Calculated properties

SCAN+rVV10 run on AuBaGe2In (No. 119), same cell size and shape as BaAuAgGe2 finished: D(E) averaged from about 0.2 eV below to about 0.2 eV above EF = 0.215 states/eV per atom
rev-vdW-DF2 run on ordered SrRu2GeAs0.5P0.5 (No. 38), (100) plane strained biaxially by +2%, remaining dimensions unchanged (remark: doubtful) finished: D(E) averaged from about 0.2 eV below to about 0.2 eV above EF = 0.456 states/eV per atom
AM05 run on GeMnSr (No. 129), -1% axial strain in the [001] direction finished: D(E) averaged from about 0.2 eV below to about 0.2 eV above EF = 0.651 states/eV per atom, spin polarisation near the Fermi level = -34.62 %, maximum local spin moment = 2.242 μ_B [measured: unstrained GeMnSr (P4/nmm): ordered moment = 3.29 μB (powder, for Mn, neutron diffraction)]
optB88-vdW run on Cu4Sn (No. 87), (001) plane strained biaxially by -0.8% finished: D(E) averaged from about 0.2 eV below to about 0.2 eV above EF = 0.263 states/eV per atom, ΔE vs. the undeformed cell = 0.295 meV per atom, average in-plane normal stress (+ tensile, − compressive) = -0.758 GPa
N12 run on Hf2Sb3Sn (No. 115), (100) plane strained biaxially by +0.75% finished: D(E) averaged from about 0.2 eV below to about 0.2 eV above EF = 0.341 states/eV per atom, ΔE vs. the undeformed cell = 1.205 meV per atom, average in-plane normal stress (+ tensile, − compressive) = 1.250 GPa
TASK run on Ag2PbS2Te2Zn (No. 42) finished: D(E) averaged from about 0.2 eV below to about 0.2 eV above EF = 0.274 states/eV per atom
HSE06 run on MoPd4 (R-3m), -0.75% biaxial strain in the (0001) plane finished: D(E) averaged from about 0.2 eV below to about 0.2 eV above EF = 0.799 states/eV per atom, ΔE vs. the undeformed cell = 2.007 meV per atom, average in-plane normal stress (+ tensile, − compressive) = -3.251 GPa
r²SCAN run on MnRuW2 (No. 225) finished: D(E) averaged from about 0.2 eV below to about 0.2 eV above EF = 0.982 states/eV per atom, spin polarisation near the Fermi level = 20.87 %, maximum local spin moment = 2.443 μ_B
r²SCAN run on AgHfMgZr (No. 99) finished: D(E) averaged from about 0.2 eV below to about 0.2 eV above EF = 0.407 states/eV per atom, average Fermi velocity = 4.908 10⁵ m/s, ħω_p (directional average) = 3.936 eV, Drude ħω_p (ab-plane component) = 4.001 eV, c-axis unscreened plasma energy = 3.802 eV, orientationally averaged ρλ figure of merit = 19.81 10⁻¹⁶ Ω m²
r²SCAN run on CuPdScZn (No. 216) finished: D(E) averaged from about 0.2 eV below to about 0.2 eV above EF = 0.493 states/eV per atom, average Fermi velocity = 6.436 10⁵ m/s, ħω_p (directional average) = 6.196 eV, orientationally averaged ρλ figure of merit = 8.813 10⁻¹⁶ Ω m²
LDA (VWN) run on FeHgPt2 (No. 123) finished: D(E) averaged from about 0.2 eV below to about 0.2 eV above EF = 0.657 states/eV per atom, average Fermi velocity = 4.414 10⁵ m/s, spin polarisation near the Fermi level = -56.41 %, maximum local spin moment = 2.991 μ_B
PBEsol run on AsLaRu2Si (No. 107), (001) plane strained biaxially by -1% finished: D(E) averaged from about 0.2 eV below to about 0.2 eV above EF = 0.472 states/eV per atom, ΔE vs. the undeformed cell = 3.590 meV per atom, average in-plane normal stress (+ tensile, − compressive) = -3.145 GPa
PBEsol+SOC run on LaAgPdAu (Pmmm) finished: D(E) averaged from about 0.2 eV below to about 0.2 eV above EF = 0.463 states/eV per atom, average Fermi velocity = 5.929 10⁵ m/s
r2SCAN+rVV10 run on NTiV (No. 129) finished: D(E) averaged from about 0.2 eV below to about 0.2 eV above EF = 0.447 states/eV per atom
r²SCAN run on ordered Ti2Ga0.5In0.5 (No. 187) finished: D(E) averaged from about 0.2 eV below to about 0.2 eV above EF = 1.104 states/eV per atom
WC run on BaAuMg2Si (I4mm) finished: D(E) averaged from about 0.2 eV below to about 0.2 eV above EF = 0.402 states/eV per atom
PBEsol run on IrOsSe6Sr (No. 149) finished: D(E) averaged from about 0.2 eV below to about 0.2 eV above EF = 0.584 states/eV per atom, Hill-averaged shear modulus GH = 19.32 GPa, Young's modulus (Voigt–Reuss–Hill average) = 52.57 GPa, stiffness matrix element C11 = 133.0 GPa, stiffness matrix element C12 = 86.47 GPa, stiffness matrix element C13 = 51.08 GPa
BEEF-vdW run on Cr3Ta4 (No. 191), +3.6% axial strain in the [0001] direction finished: D(E) averaged from about 0.2 eV below to about 0.2 eV above EF = 0.865 states/eV per atom, ΔE vs. the undeformed cell = 18.90 meV per atom, tension-positive uniaxial stress = 10.53 GPa
r²SCAN run on Ga3GeIr4 (No. 123) finished: D(E) averaged from about 0.2 eV below to about 0.2 eV above EF = 0.274 states/eV per atom
optB88-vdW run on ordered Sn0.6Si0.4 (No. 166) finished: D(E) averaged from about 0.2 eV below to about 0.2 eV above EF = 0.058 states/eV per atom
BLYP run on CuGeZr (No. 129) finished: D(E) averaged from about 0.2 eV below to about 0.2 eV above EF = 0.407 states/eV per atom
r²SCAN run on AlSb3Zr2 (No. 115) finished: D(E) averaged from about 0.2 eV below to about 0.2 eV above EF = 0.337 states/eV per atom, ħω_p (directional average) = 3.757 eV, Drude ħω_p (ab-plane component) = 4.466 eV, c-axis unscreened plasma energy = 1.564 eV, orientationally averaged ρλ figure of merit = 22.80 10⁻¹⁶ Ω m², in-plane ρ0 × λ (⊥ c) = 16.14 10⁻¹⁶ Ω m²
r2SCAN+rVV10 run on SnGeSb2Se5 (R3m) finished: D(E) averaged from about 0.2 eV below to about 0.2 eV above EF = 0.086 states/eV per atom, Hill-averaged shear modulus GH = 15.44 GPa, Young's modulus (Voigt–Reuss–Hill average) = 40.22 GPa, stiffness matrix element C11 = 73.05 GPa, stiffness matrix element C12 = 32.40 GPa, stiffness matrix element C13 = 22.60 GPa
r²SCAN run on NbS2Se2W (No. 187) finished: D(E) averaged from about 0.2 eV below to about 0.2 eV above EF = 0.436 states/eV per atom